Simulation summary

| formula | symmetry | system | lab value | method | remark | result |
|---|---|---|---|---|---|---|
| ordered K$_{0.6}$Na$_{0.4}$I(010) slab | Immm | 3.4 Å thick | - | r²SCAN+D3(BJ)-ATM | - | surface formation energy 0.17 J/m2 |
| B8 magnesium telluride | - | P incorporated on the Te sublattice, 1 in every 24 substituted | undoped MgTe (F-43m): band gap = 3.5 eV (quoted in the Experimental column of Table 1) | HSE06 | - | computed width of the largest electronic gap close to E$_F$ 1.486 eV; computed energy gap between occupied and unoccupied states 0.000 eV |
| Ca$_2$Mg$_3$Ir | P6$_3$/mmc | Zr incorporated on the Ca sublattice, 1 in every 12 substituted | - | PET-MAD-S 1.6 (machine-learned potential) | - | energy of substitution 0.40 eV |
| cation-ordered rock salt lithium orthoniobate | - | Mo incorporated on the Nb sublattice, 1 in every 4 substituted | - | LDA | doubtful: it includes the strain energy of another functional's geometry | energy of substitution 3.38 eV |
| PtSeTe | P$\bar{3}$m1 | neutral vacancy on the Pt sublattice (next to 6 Te), 36-atom simulation cell, with respect to the elemental phases | - | LDA | doubtful: it includes the strain energy of another functional's geometry | energy of formation 2.09 eV |
| CsRbAg$_6$Se$_4$ | Cm | - | - | MS-B86bl | doubtful: it includes the strain energy of another functional's geometry | CsAg$_3$Se$_2$–RbAg$_3$Se$_2$ mixing energy (C2/m endmembers as reference) 1.504 meV per atom |
| Zn15In | P-6m2 | Sn substituting for Zn (site 3 of 5), 1 in 45 | - | r2SCAN | - | cell parameter a 5.253 angstrom; unit cell dimension c 10.52 angstrom; mean dopant–neighbour distance over the 12 closest atoms 2.921 angstrom; relative variation of the volume per atom 2.118 % |
| Sr$_2$P(110) slab | Fd$\bar{3}$m | 11.0 Å thick | - | r²SCAN+SOC | - | work function φ 2.71 eV |
| TaMoS$_2$Te$_2$ | Pm | neutral Mo interstitial, 24-atom simulation cell, with respect to the elemental phases | - | r²SCAN+rVV10 | doubtful: the cells may differ in a second way, such as a distortion that only some of them made, so their differences needn't come from the stated change | energy of formation 1.31 eV |
| Sn2Si5C4Ge3 | Cm | P substituting for Ge (next to 4 Si), 11.1% P | - | vdW-DF3-opt2 | - | density of states within about 0.4 eV of the Fermi energy 0.196 states/eV per atom |
| Bi$_2$Si$_3$O$_9$ | P6$_3$/m | - | - | PBEsol | - | computed width of the largest electronic gap close to E$_F$ 3.506 eV; computed energy gap between occupied and unoccupied states 3.506 eV |
| magnesium orthosilicate | Cmc2$_1$ | Zn incorporated on the Mg sublattice (4-fold site), 1 in every 12 substituted | undoped Mg2SiO4 (forsterite, Pnma): band gap = 8.8 eV (298 K, approximate value) | DD-RSH-CAM | - | computed width of the largest electronic gap close to E$_F$ 8.566 eV; computed energy gap between occupied and unoccupied states 8.566 eV |
| In$_3$La$_2$YGa$_3$ | Amm2 | - | - | BEEF-vdW | - | ΔE$_f$ -0.52 eV per atom |
| TiRh$_2$Al$_3$(110) slab | P4/mmm | 8.3 Å thick | - | r2SCAN | - | density of states within about 0.2 eV of the Fermi energy 0.610 states/eV per atom |
| Ti$_2$PdZn | I4/mmm | - | - | PBEsol | without LO-TO splitting | top zone-centre optical mode 291 cm^-1 |
| SrHg3 | P63/mmc | Na substituting for Sr, 1 in 6 | - | r²SCAN-L | doubtful: it includes the strain energy of another functional's geometry | energy of substitution 0.83 eV |
| CaAg2SiSe4 | I222 | (100) surface, 14.1 Å film | - | PBEsol | - | ionization potential 5.20 eV |
| Sc$_2$Hf$_3$ZrAl$_6$ | Imm2 | - | - | r2SCAN | - | average distance from Hf to its 12 nearest neighbors 2.984 angstrom |
| In$_2$Al$_3$P$_3$As$_2$ | Imm2 | - | - | r2SCAN | - | cell parameter a 4.031 angstrom; b 4.051 angstrom; unit cell dimension c 28.68 angstrom |
| Ti$_2$Pd$_2$In | - | (100)-oriented slab, thickness t ≈ 11 Å (ordered-cell indices) | - | vdW-DF-cx | doubtful: the cells may be in different spin or electronic states, so their differences needn't come from the stated change | work function φ 3.61 eV |
| Ga$_6$AlP$_2$As$_5$ | Cm | Sb incorporated on the P sublattice (next to 1 Al and 3 Ga), 1 in every 6 substituted | - | r2SCAN | - | energy of substitution 0.91 eV |
| WTiC2 | P31m | Mn substituting for Ti (3-fold site), 1 in 9 | - | r2SCAN | - | density of states within about 0.4 eV of the Fermi energy 0.427 states/eV per atom |
| BiSb$_3$SeTe$_5$ | Imm2 | - | - | OFR2 | doubtful: it includes the strain energy of another functional's geometry | Sb$_4$SeTe$_5$–Bi$_4$SeTe$_5$ mixing energy (Imm2 endmembers as reference) -1.004 meV per atom |
| Fe$_8$Al | I4/mmm | neutral Al-on-Fe antisite defect (next to 2 Al and 12 Fe), 27 atoms/cell | - | PBEsol | doubtful | total spin magnetic moment of the cell 44.87 μ_B |